rhombohedral GeSe [R-3m], isolated sheet, thickness of 2 layers
functional: rVV10
calculated smallest direct gap: 1.063 eV
experiment: GeSe (Pnma): smallest direct gap 1.52 eV (nanostructure, 4 layers, diffuse reflectance)

tetragonal Na3GaI4 [I4/mmm], (1 0 0) surface plane, t_film = 16.0 Å
functional: hybrid DFT (HSE06)
calculated smallest direct gap: 3.060 eV

beta-TaNO [P21/c]
functional: TASK
calculated smallest direct gap: 3.025 eV
experiment: smallest direct gap 2.67 eV (powder, optical)

Ba2SrS3, (100) film, about 11 Å thick ({110} on the underlying cubic axes)
functional: hybrid DFT (HSE06)
calculated smallest direct gap: 2.676 eV

monoclinic Sc2Bi2Sb2Te9 [Cm], isolated sheet, 1-layer-thick film
functional: HSE06+D3(BJ)
calculated smallest direct gap: 1.556 eV

Rb2AsOF5 [I4mm], (100) surface, 5.9 Å film
functional: N12
calculated smallest direct gap: 3.702 eV

Mo2N3 [Cm], (010) surface, 4.3 Å film
functional: HISS
calculated smallest direct gap: 0.642 eV

monoclinic SrTeO4 [C2/c], (0 0 1) surface plane, t_film = 8.2 Å
functional: hybrid DFT (HSE06)
calculated smallest direct gap: 2.993 eV